First-principles data

* Ba1 Br1 H1 O1 (P63mc), lattice parameters set to SrHOBr values: HSE12 (remark: doubtful) hole eff. mass (directional harmonic avg.) 2.449 m0
* Ag3ClI2 (Imm2): TASK hole eff. mass (directional harmonic avg.) 0.670 m0
* Na2 S1 Se3 Ta2 (P3m1), -2% biaxial strain parallel to (0001): GLLB-SC hole eff. mass (directional harmonic avg.) 0.506 m0
* hexagonal germanium dioxide, ε = -3% along [0001], all other strain components zero: DFT-r2SCAN (remark: doubtful) hole eff. mass (directional harmonic avg.) 3.658 m0
* Cu2MoO4 (C2/c): DFT-r2SCAN hole eff. mass (directional harmonic avg.) 1.812 m0
* Cs1 K1 Na1 Sb1 (P-3m1): DFT (LDA) hole eff. mass (directional harmonic avg.) 0.782 m0
* delafossite copper indium oxide: DFT-PBEsol (remark: doubtful) hole eff. mass (directional harmonic avg.) 3.409 m0
* CH2ClI (Pna21), at 2 GPa: rVV10 hole eff. mass (directional harmonic avg.) 2.335 m0
* titanium orthosilicate (TiSiO4) (I41/a), ε_[110] = +1.5%, uniaxial: TASK (remark: doubtful) hole eff. mass (directional harmonic avg.) 1.582 m0
* xenon (Xe) (Fm-3m): MS2 hole eff. mass (directional harmonic avg.) 2.167 m0
* C6H5IN2 (P-1): DFT (LDA) hole eff. mass (directional harmonic avg.) 3.487 m0
* MgZn5S6 (C222), -3% uniaxial strain along [001]: AM05 hole eff. mass (directional harmonic avg.) 0.435 m0
* K2CdSiTe4 (Fmm2), +1.5% biaxial strain in the (010) plane: DFT-PBEsol hole eff. mass (directional harmonic avg.) 0.593 m0, E(ε) − E(0) 1.937 meV atom⁻¹, mean biaxial stress (tension positive) 0.639 GPa
* Al7 As6 Ga1 P2 (Pm), +2% biaxial strain parallel to (100): DFT (LDA) hole eff. mass (directional harmonic avg.) 0.231 m0
* zinc oxide (ZnO) (P3m1): TASK hole eff. mass (directional harmonic avg.) 0.768 m0 [expt.: ZnO (wurtzite, P63mc): hole mass = 0.59 m_e (single value)]
* C6H6In2F2O4 (P-1): r2SCAN+D4 (remark: doubtful) hole eff. mass (directional harmonic avg.) 3.467 m0
* cinnabar (mercury sulfide) (P3221): rev-vdW-DF2 hole eff. mass (directional harmonic avg.) 1.158 m0
* SiC (P3m1), +0.75% shear strain between [11-20] and [0001]: DFT-PBEsol hole eff. mass (directional harmonic avg.) 0.639 m0, median energy of optical transitions 7.180 eV, E(ε) − E(0) 0.287 meV atom⁻¹, τ_shear 1.188 GPa [expt.: unstrained SiC (4H, P63mc): hole mass = 1 m_e (density-of-states)]
* tetragonal silver gallium sulfide: DFT (LDA) hole eff. mass (directional harmonic avg.) 0.308 m0, shear modulus (VRH average) 20.46 GPa, VRH Young's modulus 56.42 GPa, single-crystal elastic constant C11 99.21 GPa, single-crystal elastic constant C12 72.60 GPa [expt.: shear modulus = 19 GPa, Young's modulus = 52 GPa, C11 = 87.9 GPa (chalcopyrite, Brillouin scattering), C12 = 58.4 GPa (tetragonal, single crystal, 298 K)]
* N2 Nb1 O4 Sr2 Ta1 (P4cc), at 7.5 GPa: r2SCAN+rVV10 hole eff. mass (directional harmonic avg.) 0.493 m0
* Hg2 Mg1 Se4 Zn1 (Ama2): DFT-r2SCAN hole eff. mass (directional harmonic avg.) 0.237 m0
* Cs2NaScCl6 double perovskite (Fm-3m): rSCAN (remark: doubtful) hole eff. mass (directional harmonic avg.) 1.724 m0
* Li2O (Pnma), at 12 GPa: DFT-r2SCAN hole eff. mass (directional harmonic avg.) 1.514 m0
* C2HBr5 (Pnma), at 1.5 GPa: r2SCAN+D3(BJ) hole eff. mass (directional harmonic avg.) 2.023 m0
* TiAlO3 (R3m): DFT-r2SCAN (remark: doubtful) hole eff. mass (directional harmonic avg.) 5.265 m0
* Ba1 O3 Pd1 (P63mc), lattice parameters set to CaPdO3 values: DFT-PBEsol (remark: doubtful) hole eff. mass (directional harmonic avg.) 3.160 m0
* Cd2 Hg1 Te4 Zn1 (Cm), under +3% shear between [001] and [010]: DFT-PBEsol (remark: doubtful: the gap is so narrow that the bands may be inverted) hole eff. mass (directional harmonic avg.) 0.080 m0
* Bi2 K2 Mg1 Rb2 (R-3m): DFT-PBEsol (remark: doubtful: the gap is so narrow that the bands may be inverted) hole eff. mass (directional harmonic avg.) 1.292 m0
* As2 K2 Pb1 (Ibam): mBJ (remark: doubtful) hole eff. mass (directional harmonic avg.) 1.005 m0
* zirconium trisulfide (ZrS3) (Cmcm), ε_[001] = +1.5%, uniaxial: rev-vdW-DF2 hole eff. mass (directional harmonic avg.) 1.872 m0, E(ε) − E(0) 1.901 meV atom⁻¹, uniaxial stress (+ tensile, − compressive) 1.988 GPa [expt.: unstrained ZrS3 (P21/m): hole mass = 0.87 m_e (along b, nano-ARPES)]
* C4H10N2O2 (Pnma), +1.6% biaxial strain parallel to (100): rVV10 hole eff. mass (directional harmonic avg.) 3.248 m0, E(ε) − E(0) 0.743 meV atom⁻¹, mean biaxial stress (tension positive) 0.792 GPa
* F1 Li1 O2 (P42/ncm): r2SCAN+D3(BJ) hole eff. mass (directional harmonic avg.) 4.843 m0